First-principles data

Crystal	Space group	System	Functional	Remark	Result	experiment
Mn₂SbCd	P6̄m2	-	PET-OMat-S (machine-learned potential)	-	elastic modulus C11 43.74 GPa; elastic modulus C12 46.38 GPa; elastic modulus C13 37.62 GPa; elastic modulus C33 64.47 GPa; elastic modulus C44 35.98 GPa	-
GeHf5N8	I-4	-1% biaxial strain in the (001) plane	DFT (PBE)	-	V/N 13.1 Å^3/atom	-
sulfur	P3₁21	+0.8% biaxial strain in the (11-20) plane	HSE06@PBE	-	calculated bandgap energy 2.67 eV	unstrained S (Fddd): band gap 2.5 eV
wurtzite gallium phosphide	-	-	r2SCAN+D3(BJ)	-	elastic modulus C33 204.2 GPa; elastic modulus C44 45.49 GPa; νH 0.250; empirically predicted hardness HV 8.428 GPa; longitudinal wave speed cL in a polycrystal 6.380 km s⁻¹; transverse elastic wave velocity in the polycrystal 3.682 km s⁻¹	GaP (F-43m): Poisson's ratio 0.31 (single crystal), longitudinal speed of sound 6.32 km/s (298 K), transverse speed of sound 3.75 km/s; GaP (zincblende, F-43m): Knoop hardness 964 kgf/mm²
Mn3IrN	P-4m2	-1.6% uniaxial strain along [100]	DFT (PBE)	-	total magnetic moment per atom 0.00 μB per atom	-
Mo₂ReS₆ (molybdenum rhenium sulfide)	P3m1	+3% biaxial strain in the (0001) plane	PBE+D3(BJ)	-	lattice parameter a 3.253 angstrom; unit-cell edge length c 17.48 angstrom; calculated density 5.912 g/cc; avg. NN distance rNN 2.409 angstrom; shortest Re–X distance (X in the first shell) 2.386 angstrom; longest Re bond length in the first coordination shell 2.388 angstrom	-
Cu₂MnSnTe₄ (copper manganese tin telluride)	I4̄2m	-	MACE-MPA-0 (machine-learned potential)	-	V/N 30.1 Å^3/atom	-
ScInN₂ (scandium indium nitride)	R3̄m	at 8 GPa	PBE0	-	calculated bandgap energy 3.88 eV	-
YAuO₂ (yttrium gold oxide)	P6₃/mmc	+1.5% biaxial strain in the (0001) plane	DFT-LDA	-	calculated smallest direct gap 2.689 eV	-
Si₅C₄Ge	P3m1	at 4 GPa	GFN1-xTB (tight binding)	-	V/N 13.1 Å^3/atom	-
In₄AlN₅ (indium aluminum nitride)	R3̄m	-	optB88-vdW	doubtful: it includes the strain energy of another functional's geometry	formation energy -0.20 eV per atom	-
ThFe2	Fd-3m	at 12 GPa	DFT-LDA	-	density of states within about 0.2 eV of the Fermi energy 1.590 states/eV per atom; spin polarization around the Fermi energy -47.29 %; maximum local spin moment 1.350 μB	-
half-Heusler TaFeSb	-	-	WC	without LO-TO splitting	highest phonon wavenumber at q = 0 (without LO–TO splitting) 275 cm^-1	-
germanium selenide	-	sheet	DFT (PBEsol)	doubtful	electron effective mass 0.12 m_e	-
In₂GaAs₃ (indium gallium arsenide)	P3m1	-	MACE-MPA-0 (machine-learned potential)	-	G_Hill 22.13 GPa; Young's modulus E in the Hill approximation 58.22 GPa; elastic modulus C11 87.78 GPa; elastic modulus C12 37.18 GPa; elastic modulus C13 30.97 GPa; elastic modulus C33 99.23 GPa	-
LiBSe₂	R3m	-	MACE-MPA-0 (machine-learned potential)	doubtful: the cell is unstable against strain in DFT	elastic modulus C11 31.07 GPa; elastic modulus C12 70.93 GPa; elastic modulus C13 22.97 GPa; elastic modulus C33 100.9 GPa; elastic modulus C44 15.52 GPa	-
wurtzite CdTe	P63mc	-	DFT (PBEsol)	-	bulk modulus 41 GPa	CdTe (zincblende, F-43m): bulk modulus 42 GPa (powder, high-pressure XRD)
La₂MnAuAl₆ intermetallic	P4mm	-	DFT (PBE)	-	formation energy -0.45 eV per atom	-
ScLu₂AlO₆ (scandium lutetium aluminum oxide)	P6̄m2	-	DFT (PBE)	-	formation energy -3.34 eV per atom	-
Mg2TiSiO6	R3	at 6 GPa	MACE-MPA-0 (machine-learned potential)	-	V/N 9.5 Å^3/atom	-
Pt₅Ni₃ intermetallic	Cmm2	+1% biaxial strain in the (100) plane	MACE-MPA-0 (machine-learned potential)	-	V/N 14.3 Å^3/atom	-
Pb3Zn2S4Se	R3m	-	MACE-MPA-0 (machine-learned potential)	-	V/N 25.9 Å^3/atom	-
wurtzite cadmium sulfide	P6₃mc	+2.4% uniaxial strain along [0001]	Stillinger-Weber (force field)	-	V/N 25.2 Å^3/atom	unstrained CdS (P63mc): volume 25.12 Å³/atom (diffraction)
alpha-PbO2-type titanium dioxide	-	-1% uniaxial strain along [001]	DFT (PBEsol)	-	strain-induced change in total energy 0.849 meV atom⁻¹; σ (uniaxial, tension positive) -2.621 GPa	-
ZrMoN2	P4/mmm	-	DFT (PBEsol)	-	calculated density 8.253 g/cc; avg. NN distance rNN 2.210 angstrom; lattice parameter a 3.125 angstrom; unit-cell edge length c 4.434 angstrom; average distance from the Zr site to its 6 nearest neighbors 2.212 angstrom	-
tungsten trioxide	P4/nmm	+0.8% biaxial strain in the (001) plane	r2SCAN meta-GGA	-	strain-induced change in total energy 2.502 meV atom⁻¹; mean in-plane stress (negative in compression) 3.806 GPa	-
Ta3Si5	P4/mmm	at 15 GPa	DFT (PBEsol)	-	V/N 13.8 Å^3/atom	-
In2PAs	Pmn21	-	DFT (PBEsol)	-	bulk modulus 60 GPa	-
Na2LiCoF6	P21/c	-	PBE+U	-	total magnetic moment per atom 0.00 μB per atom	-
h-boron nitride	P6₃/mmc	+1% uniaxial strain along [1-100]	vdW-DF-cx	-	calculated bandgap energy 3.13 eV	unstrained BN (hexagonal, P63/mmc): band gap 6.4 eV (approximate)
InB5N6	P3m1	-	MACE-MPA-0 (machine-learned potential)	-	bulk modulus 243 GPa	-
Sc₃BN₄	Cmc2₁	-	DFT (PBE)	-	electron effective mass 0.73 m_e	-